We ran rVV10 on W3Se2Te4 [P-6m2] (-2.4% uniaxial strain along [0001]) and found that its volume is 24.9 Å³/atom. When CoNi2AgAl4 [P4/mmm] is calculated with PBEsol, the elastic constant C33 is 176.6 GPa, the elastic constant C44 is 104.8 GPa, the Poisson's ratio (Hill average) is 0.333, the longitudinal speed of sound in a polycrystal is 6.080 km/s, the transverse speed of sound in a polycrystal is 3.042 km/s and the elastic Debye temperature is 436.2 K. When the scandium tantalum oxide ScTaO₄ [I4̄m2] is calculated with SCAN, the volume is 13.1 Å³/atom. When Ga₃PAs₂ [Cmc2₁] is calculated with r2SCAN, the density is 4.937 g/cm³, the mean distance to the nearest neighbour is 2.391 Å, the lattice constant a is 11.82 Å, the lattice constant b is 6.827 Å, the lattice constant c is 6.500 Å and the mean distance from the Ga site to its 4 nearest neighbours is 2.422 Å. We ran r²SCAN+rVV10 on SnB₂O₃H₂ [P31m] and found that its mean electron effective mass is 1.24 m_e. When intermetallic MgYCu₄ [F4̄3m] (cell parameters taken from MgYCo₄) is calculated with HSE12s, the lowest optical phonon at the zone centre (negative if imaginary) is 104.1 cm⁻¹. We ran HSE12s+SOC on the strontium calcium copper silicide SrCaCu₂Si₂ [P4mm] and found that its volume is 20.9 Å³/atom. We ran HSE06 on NbAu [Pmma] (remark: without LO-TO splitting) and found that its highest zone-center phonon frequency is 199 cm-1. When KTaF6 [R-3] is calculated with r2SCAN, the static dielectric constant is 3.4. When Y3Lu5O4 [C2] is calculated with SevenNet-0 (machine-learned potential), the bulk modulus is 115 GPa. We ran MACE-MPA-0 (machine-learned potential) on Sc₂PSe [P4/mmm] (remark: without LO-TO splitting) and found that its highest zone-center phonon frequency is 277 cm-1. We ran PBEsol on the rubidium gallium bromide Rb₄GaBr₅ [I4] and found that its hole mass (harmonic mean over directions) is 1.624 m_e, its shear modulus (Hill average) is 6.61 GPa, its Young's modulus (Hill average) is 17.11 GPa, its elastic constant C11 is 30.24 GPa and its elastic constant C12 is 7.86 GPa. We ran PBEsol+SOC on IrCoZnGa [F-43m] and found that its density of states within about 0.2 eV of the Fermi level is 0.457 states/eV per atom. When CsBrF₂ [Pnnm] (under an applied pressure of 6 GPa) is calculated with PET-MAD-S 1.6+D3(BJ) (machine-learned potential), the volume is 20.3 Å³/atom. When intermetallic Pd₃Al [I4/mcm] is calculated with EAM (force field) (remark: doubtful), the longitudinal speed of sound in a polycrystal is 4.713 km/s, the transverse speed of sound in a polycrystal is 2.137 km/s and the elastic Debye temperature is 289.9 K. We ran r2SCAN on SnC [P3m1] (+0.8% biaxial strain in the (0001) plane) (remark: without LO-TO splitting) and found that its highest zone-center phonon frequency is 658 cm-1. When ordered Mo₀.₃₇₅W₀.₆₂₅ [I4̄m2] is calculated with PET-OMAD-S (machine-learned potential), the shear modulus (Hill average) is 109.2 GPa, the Young's modulus (Hill average) is 290.2 GPa, the elastic constant C11 is 426.7 GPa, the elastic constant C12 is 214.0 GPa, the elastic constant C13 is 206.3 GPa and the elastic constant C33 is 437.6 GPa. When scheelite ZrGeO₄ is calculated with PET-MAD-S 1.6 (machine-learned potential), the volume is 10.5 Å³/atom. When it is measured, the volume is 10.41 Å³/atom (diffraction). We ran HSE06 on Cs₆Te₂SeS [P3] (cell parameters taken from Fr₆Te₂SeS) and found that its calculated band gap is 2.53 eV. We ran PBEsol on ordered PtSi₀.₂₅Ge₀.₇₅ [Cm] and found that its bulk modulus is 145 GPa. When the strontium palladium platinum hydride Sr₂PdPtH₈ [C2/m] is calculated with MS1, the formation energy is -0.51 eV/atom. We ran PBEsol on the potassium zinc fluoride K₃ZnF₆ [P1̄] (biaxial ε∥ = +1.5%, (001) plane) and found that its lowest optical phonon at the zone centre (negative if imaginary) is 58.85 cm⁻¹. When α-MgCl₂ [R3̄m] (applied [11̄00]–[112̄0] shear of +3.6%) is calculated with HSE06+D3 (remark: without LO-TO splitting), the highest zone-center phonon frequency is 354 cm-1. We ran PET-MAD-S 1.6 (machine-learned potential) on Al₆P₅As [P4̄m2] and found that its shear modulus (Hill average) is 46.32 GPa, its Young's modulus (Hill average) is 115.8 GPa, its elastic constant C11 is 148.2 GPa, its elastic constant C12 is 26.98 GPa, its elastic constant C13 is 56.64 GPa and its elastic constant C33 is 118.8 GPa.